{"compound": "AuPd₄", "space_group": "No. 71", "method": "r²SCAN", "volume [Å³/atom]": 15.5}
{"compound": "Mo₂TaTi₂", "space_group": "No. 139", "method": "r²SCAN", "volume [Å³/atom]": 16.6}
{"compound": "NbPSe", "space_group": "No. 71", "method": "r²SCAN", "volume [Å³/atom]": 17.6, "experimental value": "volume = 17.15 Å³/atom (diffraction)"}
{"compound": "1T-Nb₂CS₂", "method": "vdW-DF-cx", "volume [Å³/atom]": 15.7, "experimental value": "volume = 15.82 Å³/atom (diffraction)"}
{"compound": "Sn₈ZnCd₇Cu₁₆S₃₂", "space_group": "No. 121", "method": "r2SCANh", "volume [Å³/atom]": 21.0}
{"compound": "CsGeVS₅", "space_group": "No. 2", "method": "r²SCAN", "volume [Å³/atom]": 27.2}
{"compound": "ScHf3Si4", "space_group": "Pmm2", "method": "r²SCAN", "volume [Å³/atom]": 17.1}
{"compound": "Co₅HgSr₁₂Si₁₂O₄₂", "space_group": "No. 1", "method": "r2SCANh", "volume [Å³/atom]": 14.0}
{"compound": "Ag₁₅Ti", "space_group": "No. 123", "method": "r²SCAN", "volume [Å³/atom]": 17.3}
{"compound": "Ir₃MnEr₂", "space_group": "No. 194", "method": "r²SCAN", "volume [Å³/atom]": 17.4}
{"compound": "HT-PtTiGe", "space_group": "No. 62", "method": "r²SCAN", "volume [Å³/atom]": 15.6}
{"compound": "TcLi₂F₆", "space_group": "No. 136", "method": "r2SCAN+rVV10", "volume [Å³/atom]": 10.7}
{"compound": "InIrLu₂", "space_group": "No. 123", "method": "r²SCAN", "volume [Å³/atom]": 21.9}
{"compound": "BeRbPO₄", "space_group": "No. 33", "method": "HSE", "volume [Å³/atom]": 13.4}
{"compound": "Ir₂Mn", "space_group": "No. 139", "method": "r²SCAN", "volume [Å³/atom]": 13.8}
{"compound": "AgZn2AlSe4", "space_group": "I-42m", "method": "r²SCAN", "volume [Å³/atom]": 23.6}
{"compound": "NbZrCF", "space_group": "No. 160", "method": "r²SCAN", "volume [Å³/atom]": 16.7}
{"compound": "Fe₂Mg₂Ge₂N", "space_group": "No. 12", "method": "r²SCAN", "volume [Å³/atom]": 14.6}
{"compound": "Hg7In32WSe24", "space_group": "P1", "method": "r2SCAN+rVV10", "volume [Å³/atom]": 28.2}
{"compound": "Ti₅Mg₄AgO₁₆", "space_group": "No. 1", "method": "r²SCAN", "volume [Å³/atom]": 11.1}
{"compound": "Gd3Mo6SbO24", "space_group": "P1", "method": "r²SCAN", "volume [Å³/atom]": 14.0}
{"compound": "Al₂CS", "space_group": "No. 115", "method": "r2SCAN+rVV10", "volume [Å³/atom]": 15.1}
{"compound": "SnBe₈Si₇As₄P₁₂", "space_group": "No. 1", "method": "HSE", "volume [Å³/atom]": 17.5}
{"compound": "Hg4CdSe5", "space_group": "I-4m2", "method": "HSE06+D3", "volume [Å³/atom]": 28.1}